Calculations on sodium lanthanum oxide (NaLaO$_2$) (I4$_1$/amd) with r2SCAN meta-GGA yield a volume of 16 Å³/atom.
Calculations on TiZr$_5$N$_6$ (P6$_3$/mcm) with r2SCAN meta-GGA yield an elastic shear modulus of 174 GPa and an elastic modulus (E) of 428 GPa.
Calculations on tetragonal scheelite bismuth vanadium tetraoxide (I4$_1$/a) with the RPA on two polymorphs (on r2SCAN's orbitals) yield an energy above the other polymorph in the random phase approximation of -11 meV atom⁻¹.
With derived from diffusion Monte Carlo on cohesion (with LDA's fixed nodes) and from the RPA on formation and cohesion (on r2SCAN's orbitals), we obtain for SbTeBr (P3m1) a RPA underestimate of E$_{coh}$ of 0.10 eV/atom.
With r2SCAN+rVV10, we obtain for a (01$\bar{1}$8)-oriented InAsTe$_3$ surface (R3m) a surface energy per unit area of 0.3 J m⁻².
Calculations on the (010) surface of NaGe2N3 (Cmc21) with r2SCAN meta-GGA yield a surface energy per unit area of 1.5 J m⁻².
With r2SCAN meta-GGA, we obtain for Be$_2$MgP$_2$ (P$\bar{3}$m1) a volume of 14 Å³/atom.
With the RPA on the bulk modulus (on r2SCAN's orbitals), we obtain for Ti$_3$GeO$_8$ (C222) a RPA bulk modulus of 193 GPa.
Calculations on Ba$_2$CN$_2$Cl$_2$ (C2/m) with r2SCAN meta-GGA yield a net magnetization of 0.0 μB/atom.
Calculations on Ca$_2$BaO$_3$ (P$\bar{3}$m1) with r2SCAN meta-GGA yield a volume of 16 Å³/atom.
Calculations on GaPtHf (P$\bar{6}$2c) with r2SCAN meta-GGA yield a formation energy of -1.0 eV/atom.
Calculations on SnSr$_3$Cl$_8$ (Pm) with r2SCAN+rVV10 yield a crystallographic density D$_x$ of 3.63 g/cm³, a signed distance to the hull of all other phases (positive above) of 9 meV atom⁻¹ and a cohesive energy per atom of 4.15 eV/atom.
Calculations on Fe$_2$Y$_3$Si$_3$ (Cmcm) with r2SCAN meta-GGA yield a maximum local magnetic moment of 2.36 μ_B, a magnetization of 0.00 T, an absolute DOS spin polarization at E$_F$ of 0.00 % and a FM stabilisation energy against the most favourable competing order of -53 meV per magnetic atom.
Calculations on YMnSi (Pnma) with r2SCAN meta-GGA (remark: not an altermagnet) yield a spin polarisation of the current along its most favourable direction of 0.00 %, a maximum altermagnetic spin splitting of 0.00 eV and a mean altermagnetic band splitting of 0.000 eV.
With r2SCAN meta-GGA, we obtain for Ga$_2$Zn$_3$Te$_6$ (C2) an elastic shear modulus of 22.6 GPa and an elastic modulus (E) of 57 GPa.
Calculations on Ag2BeSiTe4 (I-4) with a search for surface states (r2SCAN) (remark: a learned potential puts a cut that couldn't be used 0.06 J/m² lower) yield a calculated portion of the bandgap spanned by surface states of 0.72 eV, a calculated band gap narrowing due to occupied surface states of 0.14 eV and a calculated energy depth to which empty surface states extend into the bandgap of 0.58 eV.
With PBEsol+DMFT at 600 K with a fixed double counting, we obtain for AlRhLa (Pnma) a proportion of states on the magnetic ions at the poorer edge of the DMFT band gap, defined as 0 if the gap is absent or set by a broad band of 0.00 %.
Calculations on CuTaO3 (R-3c) with r2SCAN+U yield a B$_0$ of 225 GPa.
With HSE06 hybrid DFT, we obtain for roquesite (copper indium disulfide) a volume of 22 Å³/atom. Experiment gives it a volume of 21.04 Å³/atom (diffraction).
Calculations on SnLa$_3$Si (Cmcm) with r2SCAN+rVV10 yield a formation energy of -0.7 eV/atom.
With r2SCAN meta-GGA, we obtain for a (010)-oriented FeCaLiN$_2$ surface (C2/m) a surface energy per unit area of 0.7 J m⁻².
Calculations on Ag2CuTaTe4 (P-42m) with an optimally tuned hybrid (PBE-based) yield a tuned short-range exact-exchange admixture of 25.0 % and a position variance ⟨r²⟩ − ⟨r⟩² of the tuning Wannier function of 3.46 Å².
Calculations on a (10$\bar{1}$)-oriented WTa$_3$Ti$_2$ surface (P$\bar{1}$) with r2SCAN meta-GGA yield a surface energy per unit area of 2.6 J m⁻².
Calculations on In$_5$Mg$_7$ (P4/mmm) with r2SCAN meta-GGA yield a volume of 23 Å³/atom.